[PBEsol] Co4PdPt3 (I4/mmm, tetragonal): density of states within about 0.2 eV of the Fermi level = 1.110 states/eV per atom, spin polarisation near the Fermi level = -64.43 %, largest spin moment on one atom = 1.868 μB
[rVV10] ScGeSbSe4 (R3m, rhombohedral): lowest optical phonon at the zone centre (negative if imaginary) = 36.54 cm⁻¹
[HSEsol] Ru2Pt (P-6m2, hexagonal): computed band gap = 0.00 eV
[BLYP] NaHf2N3 (P-3m1, trigonal), (0001) plane strained biaxially by -0.5%: lowest optical phonon at the zone centre (negative if imaginary) = 60.55 cm⁻¹
[r2SCAN] Zn3NCl2I (Pm, monoclinic): mean electron effective mass = 0.29 electron masses
[CAM-B3LYP] Ag2CO3 (P21/m, monoclinic) (remark: doubtful: it relaxed to a cell whose proportions differ from the given one's by over 8%): computed band gap = 5.31 eV [experiment: band gap = 2.5 eV (monoclinic)]
[r2SCAN] cubic perovskite SrFeO3 (Pm-3m, cubic), uniaxial strain ∥ [001]: +4.5%, transverse dimensions constant: computed band gap = 0.00 eV [experiment: SrFeO3 (Pm-3m): band gap = 0.0 eV (film, ellipsometry)]
[r2SCAN] Al2PSb (Pmc21, orthorhombic), uniaxial [001] strain of +2.4%: lattice constant a = 4.085 Å, lattice constant b = 7.083 Å, lattice constant c = 6.916 Å, density = 3.431 g/cm³, mean distance to the nearest neighbour = 2.461 Å, shortest distance from P to its first shell of neighbours = 2.391 Å
[WC] NaGdSe2 (R-3m, rhombohedral): computed band gap = 1.31 eV
[DSH] La2O3 (Pbcn, orthorhombic): computed band gap = 6.54 eV [experiment: La2O3 (P-3m1): band gap = 6.0 eV (approximate)]
[optB86b-vdW] Mo2GaC (R3m, rhombohedral): density of states within about 0.2 eV of the Fermi level = 0.535 states/eV per atom, mean Fermi velocity = 4.434 10⁵ m/s
[AM05+U] Gd3ScO (Pm-3m, cubic), at 3 GPa (remark: not the ground state): density of states within about 0.2 eV of the Fermi level = 0.886 states/eV per atom, spin polarisation near the Fermi level = -16.33 %, largest spin moment on one atom = 7.000 μB